First-principles data

We ran HSE06+D3(BJ) on C6H4ClNO2 [P1, No. 1] (4 GPa) and found that its calculated smallest valence-to-conduction band gap at the same k-point is 4.226 eV.
We ran GGA-PBEsol on Ba3SiS4O [R3m, No. 160] (0.5 GPa) and found that its atomic volume is 27.0 Å^3/atom.
We ran GGA-PBEsol on Ga3SbN2As2 [Pm, No. 6] and found that its calculated bandgap is 0.00 eV.
When ordered Mg0.8Zn0.2S [R-3m, No. 166] is calculated with r²SCAN, the atomic volume is 17.3 Å^3/atom.
When V2MnBaK2O8 [P-3m1, No. 164] (under biaxial strain of -2% in the (11-20) plane) is calculated with r²SCAN, the largest local magnetic moment (spin contribution) is 4.434 μ_B, the E_strained − E_unstrained is 6.263 meV/atom and the direction-averaged in-plane stress σip (positive for tension) is -3.298 GPa.
We ran r2SCAN-L on beta-BeO and found that its hole effective mass mh* harmonically averaged over directions is 1.298 m_e.
When Cu2Ta [Fd-3m, No. 227] (under biaxial strain of +1.6% in the (110) plane) is calculated with r²SCAN, the crystal density is 12.44 g/cm3, the ⟨dNN⟩ is 2.553 Å, the min. Cu–1NN distance is 2.387 Å, the longest Cu–X distance (X = first-shell neighbor) is 2.468 Å and the strain component in the direction normal to (110) is -1.714 %.
When Ti2NbSSe5 [P3m1, No. 156] (under biaxial strain of +3% in the (0001) plane) is calculated with r2SCAN+rVV10, the atomic volume is 22.5 Å^3/atom.
When ZnCdSr2O2Te2 [P3m1, No. 156] is calculated with MACE-MPA-0 (machine-learned potential), the GH is 18.43 GPa, the isotropic Young's modulus in the Voigt–Reuss–Hill (VRH) scheme is 47.52 GPa, the elastic modulus C11 is 72.26 GPa, the elastic modulus C12 is 28.57 GPa, the elastic modulus C13 is 22.90 GPa and the elastic modulus C33 is 51.53 GPa.
When NbAs2 [C2/m] (+1.2% biaxial strain in the (001) plane) is calculated with r²SCAN, the a-axis lattice constant is 9.483 Å, the lattice parameter b is 3.456 Å, the unit-cell edge length c is 7.827 Å, the crystal density is 7.262 g/cm3, the ⟨dNN⟩ is 2.626 Å and the min. Nb–1NN distance is 2.676 Å. Measurements on NbAs2 (C2/m) find a = 9.356, b = 3.382, c = 7.797 Å (powder XRD, on the paper's own axes). Measurements on unstrained NbAs2 (monoclinic, C2/m) find a density of 7.41 g/cm³.
We ran SCAN+rVV10 on SnTl4Se8 [R3m, No. 160] (uniaxial strain ε = -2.25% along [0001]) and found that its E_strained − E_unstrained is 2.545 meV/atom and its uniaxial stress (tension positive) is -1.227 GPa.
We ran PET-MAD-S 1.6 (machine-learned potential) on SnBaAs [P2_1/m, No. 11] and found that its compression modulus is 35 GPa.
We ran GGA-PBEsol on CoCr2B2 [Immm, No. 71] and found that its calculated bandgap is 0.00 eV.
When Ga2Cu3Ni3 [Pmmm, No. 47] (under biaxial strain of -3% in the (010) plane) is calculated with PET-OMat-S (machine-learned potential), the atomic volume is 11.5 Å^3/atom.
When Ni5InAs [P4/mmm] is calculated with HSE, the electronic density of states near the Fermi level (within about 0.2 eV) is 0.118 states/eV per atom.
When Fe5W4Ge [P4/mmm, No. 123] is calculated with GGA-PBEsol, the atomic volume is 12.9 Å^3/atom.